DFT results

Formula, Symmetry, Case, experiment, Method, Remark, Result
Sn5C3Si2, Cm, -, -, LDA, -, N(E) within ~0.2 eV of EF 0.149 states/eV per atom
SnSi4C5, Imm2, -, -, HSE06, -, volume per atom 11.2 Å3/atom
Y2Fe4Si3Ge, Amm2, -, -, PBEsol, -, volume per atom 14.7 Å3/atom
AlBN2, Pc, -, -, rev-vdW-DF2, -, volume per atom 9.1 Å3/atom
Sc3MnIn2, P4/mmm, -, -, PBEsol, -, volume per atom 19.4 Å3/atom
Bi2WO6 (bismuth tungsten oxide), Aea2, under 4 GPa pressure, "Bi2WO6 (orthorhombic Aurivillius, Pca21) at ambient pressure: highest zone-centre phonon = 816 cm⁻¹ (powder, 300 K, Raman)", PBEsol, without LO-TO splitting, highest Γ-point phonon frequency 1001 cm^-1
La2SbSe, P4/mmm, -, -, PET-OMat-S (machine-learned potential), -, formation energy from the elements -1.62 eV atom⁻¹
Cu4S3O, I-42m, -, -, MACE-MPA-0 (machine-learned potential), -, formation energy from the elements -0.23 eV atom⁻¹
Cu2CoHfSe4, I-42m, -, -, r2SCAN, -, maximum atom-resolved spin moment 2.213 μ_B
RbCsO6, Cmmm, -, -, PBEsol, -, lowest ω_opt(Γ) (< 0 if imaginary) 33.41 cm^-1
alpha′-Ag3In, Pm-3m, [110]–[001] shear strain: +3.6%, -, LDA, without LO-TO splitting, highest Γ-point phonon frequency 169 cm^-1
CuPdAg4, C2/m, -, -, HSE06, without LO-TO splitting, highest Γ-point phonon frequency 186 cm^-1
SrCaPtCu, F-43m, using the SrCaPtAu cell parameters, -, LAK, -, N(E) within ~0.2 eV of EF 0.528 states/eV per atom; average band velocity magnitude at EF 6.003 10⁵ m/s
BaCaS2, R-3m, +1.6% isotropic strain within the (0001) plane, -, HSE06, without LO-TO splitting, highest Γ-point phonon frequency 241 cm^-1
4H-stannic sulfide, P63mc, +4.5% isotropic strain within the (0001) plane, -, LDA, -, "strain energy 35.72 meV/atom; average in-plane normal stress (+ tensile, − compressive) 5.468 GPa"
NaH (sodium hydride), R3m, -, "NaH (B1, Fm-3m): refractive index = 1.47 (at 589 nm)", r2SCAN, -, lowest ω_opt(Γ) (< 0 if imaginary) 101.2 cm^-1; average electronic part of the relative permittivity 2.884; static refractive index n(0) averaged over directions 1.698; ne − no -0.006
Cs2Ga2Bi2O, C2/m, -, -, r2SCAN, -, calculated energy band gap 0.36 eV
Pt2Al3, P-3m1, -, -, SCAN, -, calculated energy band gap 0.00 eV
TaRuAs, F-43m, -, -, r2SCAN, doubtful, CBM effective mass 0.25 m0
Pd2CuSn4, R-3m, +1.8% shear strain between [0001] and [1-100], -, r2SCAN, -, calculated energy band gap 0.00 eV
YB, Cmcm, -, -, HSE06, -, N(E) within ~0.2 eV of EF 0.478 states/eV per atom; average band velocity magnitude at EF 5.147 10⁵ m/s
Mg3ZnO4, P3m1, +0.75% isotropic strain within the (0001) plane, -, rigid-ion Morse (force field), -, "strain energy 0.830 meV/atom; average in-plane normal stress (+ tensile, − compressive) 1.463 GPa"
MgRhZn, Amm2, -, -, r2SCAN, -, volume per atom 14.6 Å3/atom
Ca2PtB, R3m, -, -, mBEEF, doubtful: it includes the strain energy of another functional's geometry, formation energy from the elements -0.42 eV atom⁻¹
YScAu2Ge2, P3m1, -, -, HSE06, -, calculated energy band gap 0.00 eV
Ga2B6N5P3, P3m1, -, -, PBEsol, -, lowest ω_opt(Γ) (< 0 if imaginary) 81.63 cm^-1
CsCl-type caesium bromide, Pm-3m, -, band gap = 7.3 eV, DD-r2SCANH, -, calculated energy band gap 7.19 eV
SrCaSc4O8, F-43m, +2.25% isotropic strain within the (110) plane, -, r2SCAN, -, "strain energy 9.924 meV/atom; average in-plane normal stress (+ tensile, − compressive) 5.149 GPa"
Rb2TaSCl5, I4mm, -, -, rev-vdW-DF2, without LO-TO splitting, highest Γ-point phonon frequency 464 cm^-1
Na3H2At, I4/mmm, -1% isotropic strain within the (001) plane, -, HSE06, -, calculated Eg^dir 4.573 eV
InGaAlVAs4, Pm, uniaxially strained by +2.4% along [100], -, r2SCAN, -, net spin moment 0.25 μB per atom
ZrVB4, P6/mmm, using the TaVB4 cell parameters, -, r2SCAN, -, intrinsic resistivity at 300 K 6.8 uOhm cm